Calculated properties

According to r2SCAN+rVV10, MgO4Ti2 in Fd-3m (biaxially strained by +1% in the (110) plane) has a density of electronic states g(E) within roughly 0.4 eV on either side of the Fermi level of 0.595 states/eV per atom.
At the EAM (force field) level, Ag5Cu3 in P4/mmm (uniaxial ε_[110] = +1.5%, ε_⊥ = 0) shows a strain energy per atom of 1.559 meV/atom and a uniaxial stress (tension positive) of 2.181 GPa.
At the PBEsol level, Ag2BaGeS2Te2 in C2 (remark: without LO-TO splitting) shows a top zone-centre optical mode of 370 cm⁻¹.
According to r2SCAN, Ca2O10SiSnTi2 in C2 (biaxially strained by +1.5% in the (010) plane) (remark: without LO-TO splitting) has a top zone-centre optical mode of 921 cm⁻¹.
According to PET-MAD-S 1.6 (machine-learned potential), Cs2Pt3Te4 in Fmmm (remark: without LO-TO splitting) has a top zone-centre optical mode of 180 cm⁻¹.
At the HSE06 level, CGe2Pt3Ti3 in I-4m2 shows a calculated E_g of 1.32 eV.
As measured, IrW (Pmma) has a = 4.452, b = 2.76, c = 4.811 Å (on the paper's own axes). At the r2SCAN level, B19 IrW in Pmma (biaxially strained by -1.5% in the (100) plane) shows a unit-cell edge length a of 4.498 Å, a lattice parameter b of 2.725 Å, a cell parameter along the c axis of 4.754 Å, a density of 21.43 g/cm³, a mean nearest-neighbour (NN) spacing of 2.724 Å and a shortest Ir–neighbor distance in the first coordination shell of 2.724 Å.
At the HISS level, CGe3 in R3m (uniaxial ε_[11-20] = -2.25%, ε_⊥ = 0) shows a density of electronic states g(E) within roughly 0.2 eV on either side of the Fermi level of 0.057 states/eV per atom.